At the GGA-PBEsol level, K$_2$CdO$_2$ (#139) (remark: without LO-TO splitting) shows a top zone-centre optical mode of 629 1/cm.
At the PET-OMat-S (machine-learned potential) level, K4H2ClBr (P2/m) (remark: without LO-TO splitting) shows a top zone-centre optical mode of 577 1/cm.
According to rVV10, 3R-TaS$_2$ (ε_[0001] = -3%, uniaxial) (remark: without LO-TO splitting) has a top zone-centre optical mode of 390 1/cm. Experiment gives unstrained TaS2 (2H, P63/mmc) a highest zone-centre phonon of 400 cm⁻¹ (Raman spectroscopy).
According to r2SCAN+D3(BJ), ZrTiTe$_4$ (#10) (ε_[001] = -1%, uniaxial) (remark: without LO-TO splitting) has a top zone-centre optical mode of 250 1/cm.
At the GGA-PBEsol level, In$_5$P$_4$Sb (#82) (remark: without LO-TO splitting) shows a top zone-centre optical mode of 329 1/cm.
According to SevenNet-l3i5+D3(BJ) (machine-learned potential), CaIn2O4 (Cmcm) (+1% biaxial strain in the (100) plane) (remark: without LO-TO splitting) has a top zone-centre optical mode of 590 1/cm.
According to PET-OMat-S (machine-learned potential), Ca4TaNbN6 (C2) (remark: without LO-TO splitting) has a top zone-centre optical mode of 735 1/cm.
According to r²SCAN, In$_6$Al$_2$N$_5$As$_3$ (#8) (remark: without LO-TO splitting) has a top zone-centre optical mode of 663 1/cm.
At the HSE level, L12 Fe$_3$Ga (#221) (remark: without LO-TO splitting) shows a top zone-centre optical mode of 288 1/cm.
At the HSE level, MoP$_2$ (#12) (at 3 gigapascals) (remark: without LO-TO splitting) shows a top zone-centre optical mode of 524 1/cm.
According to GGA-PBEsol, MgIn$_2$GeN$_4$ (#121) (remark: without LO-TO splitting) has a top zone-centre optical mode of 677 1/cm.
According to PET-OMat-S (machine-learned potential), Mn2InC2 (Cmmm) (remark: not the ground state; without LO-TO splitting) has a top zone-centre optical mode of 892 1/cm.